{"compound": "Sn3Si7", "space_group": "R3m, No. 160", "system": "+0.75% biaxial strain in the (0001) plane", "method": "MACE-MPA-0 (machine-learned potential)", "volume per atom [Å^3/atom]": 24.9}
{"compound": "Zr2GeSiO8", "space_group": "Pmmm", "method": "SevenNet-l3i5 (machine-learned potential)", "volume per atom [Å^3/atom]": 11.1}
{"compound": "bcc molybdenum", "system": "at 6 GPa", "method": "DFT-PBE", "volume per atom [Å^3/atom]": 15.5, "measured": "Mo (Im-3m) at ambient pressure: volume 15.59 Å³/atom (diffraction)"}
{"compound": "NiAs-type nickel monoantimonide", "system": "+1% uniaxial strain along [0001]", "method": "DFT (LDA)", "volume per atom [Å^3/atom]": 16.4, "measured": "unstrained NiSb (P63/mmc): volume 17.28 Å³/atom (diffraction)"}
{"compound": "tetragonal Nb4N3", "system": "+3% biaxial strain in the (001) plane", "method": "SevenNet-0 (machine-learned potential)", "volume per atom [Å^3/atom]": 12.7}
{"compound": "Zn3TeO6", "space_group": "R3", "system": "-1.2% biaxial strain in the (0001) plane", "method": "DFT-PBEsol", "volume per atom [Å^3/atom]": 10.6, "measured": "unstrained Zn3TeO6 (C2/c): volume 11.32 Å³/atom (293 K, diffraction)"}
{"compound": "NbAl5", "space_group": "P-3m1", "method": "DFT-PBEsol", "volume per atom [Å^3/atom]": 16.6}
{"compound": "Pb2Ga", "space_group": "I4/mmm, No. 139", "method": "DFT-PBE", "volume per atom [Å^3/atom]": 28.3}